formula & space group & case & functional & remark & result & expt. \\
\hline
HfSn2Te6 & C2/m & -0.5% uniaxial strain along [001] & MS-B86bl & doubtful & near-Fermi-level density of states (DOS, window half-width ≈ 0.2 eV) 0.473 states/eV per atom & - \\
O'3-sodium nickel dioxide & #12 & +0.75% biaxial strain in the (001) plane & LDA & - & near-Fermi-level density of states (DOS, window half-width ≈ 0.2 eV) 0.359 states/eV per atom; ⟨v_F⟩ 1.436 10⁵ m/s; spin polarisation near the Fermi level 92.77 %; max. atomic spin moment m_s 0.687 Bohr magnetons; strain energy 1.042 meV/atom; mean in-plane stress σ_∥ (positive = tensile) 2.356 GPa & unstrained NaNiO2 (monoclinic Jahn-Teller distorted layered structure, C2/m): ordered moment 1 μB (powder, for Ni, neutron diffraction) \\
B1 mercury(II) sulfide & - & - & LDA+SOC & - & near-Fermi-level density of states (DOS, window half-width ≈ 0.2 eV) 0.476 states/eV per atom; ⟨v_F⟩ 5.897 10⁵ m/s & - \\
Hf2Pd2SiGe3 & #38 & - & HSE06 & - & near-Fermi-level density of states (DOS, window half-width ≈ 0.2 eV) 0.239 states/eV per atom & - \\